Calculated properties

- wurtzite CdTe: G0W0 with spin-orbit coupling calculated energy band gap 1.59 eV; vs experimental value: CdTe (P63mc): band gap 1.47 eV (film, UV-Vis absorption)
- Ni4Pt5 (I4/mmm): r2SCAN+rVV10 calculated energy band gap 0.00 eV
- Sr3Al2O6 (I-4, tetragonal): HSE calculated energy band gap 5.30 eV; vs experimental value: Sr3Al2O6 (Pa-3): band gap 6.3 eV
- Na3MoO4 (Pmn2_1, orthorhombic): r2SCAN+U+rVV10 calculated energy band gap 1.65 eV